Formula & Symmetry & System & lab value & Theory & Volume [Å3/atom] \\
\hline
tetragonal RuNiNb$_2$ & P4/mmm & superlattice period 1 + 1 & - & WC & 14.7 \\
hexagonal ordered Ba$_{0.5}$Sr$_{0.5}$O & P$\bar{6}$m2 & superlattice period 1 + 1 & - & WC & 18.2 \\
rhombohedral Zn$_5$CdSe$_6$ & R3 & - & - & DFT-r2SCAN & 23.7 \\
tetragonal germanium disulfide (GeS$_2$) & I$\bar{4}$2d & - & volume 22.88 Å³/atom (diffraction) & MACE-MPA-0 (machine-learned potential) & 25.3 \\
monoclinic TaAsP & Cm & - & - & r2SCAN+SOC & 17.0 \\
hexagonal Ni$_3$Pd & P6$_3$/mmc & - & - & DFT-r2SCAN & 11.8 \\
rutile titanium dioxide & P4$_2$/mnm & - & volume 10.41 Å³/atom (diffraction) & rigid-ion Morse (force field) & 10.5 \\
rhombohedral Al$_2$Ti$_2$PtRh$_2$ & R3m & superlattice period 1 + 1 & - & PET-OMat-S (machine-learned potential) & 15.8 \\